First-principles data

Task: estimate the vdW-DF3-opt1 result for NiRuSc₂ (space group Fm3̄m, #225).
Answer: theoretical band gap 0.0 eV

Q: What does AM05 give for N₂Zr₃ (space group R3̄m, #166)?
A: The V/N is 14 Å³/atom.

Q: What does PBEsol+DMFT give for Ge₂NbSi₂W (space group Cmmm, #65)?
A: The long-time d-shell moment in the paramagnet (maximum over sites) is 0.091 Bohr magnetons, the instantaneous d-shell moment (maximum over sites) is 1.707 Bohr magnetons and the mass enhancement m*/m is 1.040.

Task: estimate the mBEEF result for HfZrMoRh (space group P4mm) (at 6 GPa).
Answer: N(E) within ~0.2 eV of EF 0.798 states/eV per atom and Fermi velocity averaged over the Fermi surface 3.445 10⁵ m/s

Task: estimate the MACE-MPA-0 (machine-learned potential) result for CHf₂P (space group P6₃/mmc, #194).
Answer: V/N 15 Å³/atom

Task: estimate the PBEsol result for Mn6AlGa2Si3 (space group Immm).
Answer: energy relative to the composition-weighted average of Mn₂AlSi and Mn₂GaSi in their I4/mmm forms -3.062 meV/atom, VRH Poisson's ratio 0.324, longitudinal acoustic velocity (polycrystalline average) 6.325 km/s, aggregate shear-wave velocity VS 3.227 km/s and θD^el 471.6 K

Task: estimate the MVS result for Co₆Ga₂V₃Zn (space group Immm, #71).
Answer: N(E) within ~0.4 eV of EF 0.602 states/eV per atom, spin polarization near the Fermi level 27.97 % and max. atomic spin moment ms 1.143 Bohr magnetons

Task: estimate the PBEsol result for TiCu2Zn (space group Fm-3m).
Answer: compression modulus 148 GPa

Q: What does PBEsol give for AlBS₄Zn (space group I4̄, #82)?
A: The long-wavelength refractive index n∞ averaged over polarisation directions is 2.403 and the birefringence Δn (ne − no) is 0.007.

Q: What does PBEsol give for AlCdInS₄ (space group I4̄, #82)?
A: The static dielectric constant ε0 is 10.

Task: estimate the revTPSS result for NaCl-type InP (-0.75% axial strain in the [111] direction).
Answer: theoretical band gap 0.0 eV
Experimentally, unstrained InP (zincblende, F-43m) has a band gap of 1.34 eV (300 K, direct).

Q: What does revTPSS give for V2CGe (space group P63/mmc) (at 3 GPa)?
A: The V/N is 11 Å³/atom.

Task: estimate the vdW-DF3-opt1 result for CuAgHgSnS4 (space group I-4).
Answer: formation enthalpy -0.3 eV atom⁻¹

Q: What does HSE06 give for ordered Mg₀.₂₅Zn₀.₇₅O (space group I4̄2m, #121) (+0.5% axial strain in the [100] direction)?
A: The theoretical smallest valence-to-conduction band gap at the same k-point is 3.045 eV.
Experiment gives Mg0.25Zn0.75O (alloy, wurtzite, P63mc) a band gap of 3.8 eV (film, 300 K, optical absorption).

Q: What does optB88-vdW give for Mo₃S₄Se₂ (space group Cm, #8) (remark: doubtful: it includes the strain energy of another functional's geometry)?
A: The formation enthalpy is -0.7 eV atom⁻¹.

Task: estimate the vdW-DF2 result for Hf₂S₆Ti (space group R3̄, #148).
Answer: formation enthalpy -1.7 eV atom⁻¹